Experimentally, RbNiF3 (6H, P63/mmc) has a density of 4.74 g/cm³ (powder, X-ray density, X-ray diffraction). rubidium nickel fluoride (P63/mmc) was studied in r2SCAN+U, where its density equals 4.25 g/cm³.
Sm3CBi (Cmcm) was studied in r2SCAN (remark: 4f moments left out), where its largest atomic moment equals 0.11 μB, its magnetisation equals 0.11 T and its size of the spin polarisation at Fermi level equals 23 %.
Within r2SCAN+U, Rb2MnV2O7 (C2/m) is found to have a formation energy of -2.4 eV per atom.
BaAlGeH (P3m1) was studied in r2SCAN, where its net magnetic moment equals 0.0 μB per atom.
Within GW (G0W0 from HSE06), Cs2MgSn (Cmcm) (start: HSE06) is found to have a theoretical band gap of 1.0 eV.
In experiments on Cu2O(SO4) (C2/m), the formation enthalpy is -917 kJ/mol, or -1.188 eV/atom (powder, 298.15 K, HCl solution calorimetry). Within r2SCAN+D4, Cu2O(SO4) (C2/m) is found to have a formation energy of -1.1 eV per atom.
vanadium dioxide (P21/c) was studied in r2SCAN, where its theoretical least direct gap equals 0.13 eV.
SmZn5 (F-43m) was studied in PBE (remark: 4f levels left out), where its theoretical band gap equals 0.0 eV.
As measured, CrO(OH) (bracewellite, Pnma) has a density of 4.286 g/cm³ (X-ray density). CrO(OH) (Cmc21) was studied in r2SCAN+rVV10, where its density equals 4.06 g/cm³, its energy above competing phases equals 21 meV/atom and its cohesive energy equals 4.91 eV/atom.
K3Cu2O4 (Cmcm) was studied in HSE06, where its volume equals 17 Å³ per atom.
Within r2SCAN, LiNbN2 (Fdd2) is found to have a formation energy of -1.1 eV per atom.
Co3V3O8 (R-3m) was studied in r2SCAN, where its formation energy equals -2.0 eV per atom.